Computed values

PBE+D3 run on GaInSeTe in R3m finished: electron effective mass = 0.07 m₀
DFT-PBE run on GePd4Pt2Si2 in Amm2, Fe_Pt (4-fold site), 1 in 8 finished: N(E) within ~0.4 eV of E_F = 0.290 states/eV per atom, spin polarization near E_F = -20.81 %, total magnetization of the cell = 2.046 μ_B, maximum local spin moment = 1.911 μ_B
DFT-PBEsol run on InN3ScY in P3m1, V_Y^{0}, 24-atom cell (remark: doubtful) finished: total magnetization of the cell = 0.190 μ_B, maximum local spin moment = 0.046 μ_B
RPBE run on zinc-blende BN finished: calculated minimum direct band gap = 8.847 eV [lab value: BN (hexagonal (h-BN), P63/mmc): smallest direct gap 6.4 eV (film, 300 K, photocurrent spectroscopy)]
PET-OMat-S (machine-learned potential) run on BiSbSnTe4 in R3m, 2D sheet, 1 layer (remark: doubtful: it includes the strain energy of another functional's geometry) finished: ΔE_f = -0.2 eV/atom
DFT-PBE run on Co2Ir(001) in C2/c, 4.2 Å film finished: magnetic moment per atom = 1.5 Bohr magnetons per atom
rVV10+U run on CoO, thin film exposing the (001) face, about 12 Å thick, with Mg for the outermost Co finished: calculated VBM–CBM gap = 0.0 eV
vdW-DF2 run on TiVO4 in Cmmm, (010) surface, 13.2 Å film finished: N(E) within ~0.2 eV of E_F = 0.358 states/eV per atom, spin polarization near E_F = 100 %, maximum local spin moment = 1.084 μ_B
DFT-PBEsol run on Ge2NiPd(100) in Pmn2_1, 5.3 Å film finished: surface energy per unit area = 1.5 J/m2
DFT-PBE run on Ba2HfZrS3O3 in Cmmm finished: density ρ = 5.603 g/cc, mean nearest-neighbour (NN) spacing = 2.450 angstrom, average distance from O to its 2 nearest neighbors = 2.179 angstrom, average distance from S to its 2 nearest neighbors = 2.512 angstrom
DFT-PBE run on SSeW, S_W^{0} in a sheet, 36-atom cell (remark: doubtful) finished: total magnetization of the cell = 1.997 μ_B
CHGNet 0.3.0 (machine-learned potential) run on TaNbV2O8 in P-1 finished: Debye temperature from elastic constants = 437.5 K